BaAlSiF (P4/nmm); DFT (r2SCAN) (remark: without LO-TO splitting); highest-frequency Γ mode without LO–TO splitting 395 cm⁻¹
normal spinel TiMg$_{2}$O$_{4}$; PBEsol+DMFT; largest persistent d-electron local moment in the paramagnet 0.000 μB; maximum instantaneous local moment of a d shell 1.193 μB
NiPt (#166); TASK; mean density of states in a window of roughly ±0.2 eV centred on E$_{F}$ 1.134 states/eV per atom; mean magnitude of the group velocity on the Fermi surface 3.923 10⁵ m/s; spin polarization near the Fermi level -71.18 %; largest on-site spin moment 0.938 μB; vs experiment: Ni0.5Pt0.5 (alloy, Fm-3m): ordered moment 0.28 μB (for Ni, magnetic diffuse neutron scattering)
ordered AlP$_{0.8}$As$_{0.2}$ (#44); DFT (PBEsol); volume 20.9 Å3/atom
Sn3Ge8Si (P3m1), +4.5% shear strain between [11-20] and [0001]; PET-MAD-S 1.6 (machine-learned potential) (remark: without LO-TO splitting); highest-frequency Γ mode without LO–TO splitting 379 cm⁻¹
Sn$_{2}$PdBa (#166); GAM (remark: without LO-TO splitting); highest-frequency Γ mode without LO–TO splitting 136 cm⁻¹
Sr4HfPbO8 (P2/m); hybrid DFT (HSE06); volume 15.2 Å3/atom
Nb2VMo (Fm-3m); DFT (PBEsol); bulk elastic modulus 208 GPa